Calculated properties

PBEsol run on SSeSnZn (P2/m) finished: polycrystalline shear modulus in the Voigt-Reuss-Hill approximation = 24.27 GPa, E_VRH = 65.26 GPa, largest normal-mode wavenumber at the simulation cell's Brillouin-zone center = 211.0 cm^-1, isotropic Poisson ratio (VRH) = 0.344, longitudinal sound velocity v_l (polycrystalline) = 4.175 km s⁻¹, speed of sound (shear waves, polycrystal) = 2.034 km s⁻¹
PBEsol run on B3P2Sb (Imm2), +2.4% uniaxial strain along [100] finished: lattice parameter a = 3.428 Å, b-axis lattice constant = 10.05 Å, lattice parameter c = 4.733 Å, density = 4.400 g/cm³, mean NN distance = 1.998 Å, shortest B–neighbor distance in the first coordination shell = 1.952 Å
TASK run on ordered AlAs0.5Sb0.5 (Pmn21) finished: calculated bandgap energy = 1.74 eV
PBEsol run on CdHfPd6 (P4/mmm), lattice fixed to that of HfPd6In (remark: without LO-TO splitting) finished: highest optical phonon frequency at Γ = 203 cm^-1
HSE06 run on La2O2Se (P-3m1), at 0.5 GPa finished: volume per atom = 20.5 Å3/atom [lab value: La2O2Se (P-3m1) at ambient pressure: volume = 20.44 Å³/atom (diffraction)]
PET-MAD-S 1.6 (machine-learned potential) run on ordered Ga0.25Al0.75P0.25Sb0.75 (R3m) finished: bulk elastic modulus = 54 GPa
PET-MAD-S 1.6 (machine-learned potential) run on chalcopyrite BeN2Si finished: volume per atom = 8.3 Å3/atom [lab value: BeN2Si (Pna21): volume = 8.36 Å³/atom (diffraction)]
r²SCAN0 run on AgNaS (P4/nmm) finished: volume per atom = 19.6 Å3/atom
r2SCAN run on Al3NPSb (Cm) finished: near-Fermi-level density of states (DOS, window half-width ≈ 0.4 eV) = 0.115 states/eV per atom
HSE06+D3(BJ) run on S4TeZr (P2/m) finished: volume per atom = 22.2 Å3/atom
PBEsol run on AlKO4Si (I-4) finished: low-frequency dielectric constant = 5.8
r2SCAN run on As2OS2 (Cmc21) finished: calculated min. direct gap = 1.547 eV